First-principles data

compound; space group; measured; functional; result
LiBeH3; R-3; LiBeH3 (Pnma): volume 6.30 Å³/atom (diffraction); r²SCAN; V/N 8.6 Å3/atom
Sr7Co2O10; Imm2; -; r²SCAN; heat of formation -2.54 eV atom⁻¹
AlMoO4; P-1; -; r²SCAN; magnetic moment 0.00 μB/atom
CsTlPbO4; P2/m; -; AFQMC on cohesion (with the RPA's size correction); "atomisation energy per atom calculated with AFQMC 3.63 eV atom⁻¹; relative correlation contribution to the cohesive energy 63 %"
NaCr3O8; C2/m; -; r2SCAN+U; magnetic moment 0.00 μB/atom
Ba2HgSe2; P4/nmm; -; HSEsol; heat of formation -1.76 eV atom⁻¹
KMo2O6; P4/m; -; r2SCAN+U; "ρ 4.67 g/cm³; energy relative to competing phases 34 meV atom⁻¹; D(E_F) 0.12 per eV per atom"
YFe4Al8; I4/mmm; -; r²SCAN; heat of formation -0.38 eV atom⁻¹
Cs2SrHgF6; Fm-3m; -; r²SCAN; heat of formation -2.93 eV atom⁻¹
EuZnAsF; P4/nmm; -; r2SCAN+U, with Eu²⁺ and U = 5 eV; "r2SCAN+U energy of the lowest unoccupied 4f state 9.9 eV; top of the occupied 4f states (r2SCAN+U) -0.8 eV"
Pt3Zn2S2; R-3m; -; r²SCAN; magnetic moment 0.00 μB/atom
NiCrO4; Cmcm; -; r2SCAN+rVV10; "ρ 4.35 g/cm³; energy relative to competing phases -89 meV atom⁻¹; cohesion energy 5.03 eV atom⁻¹"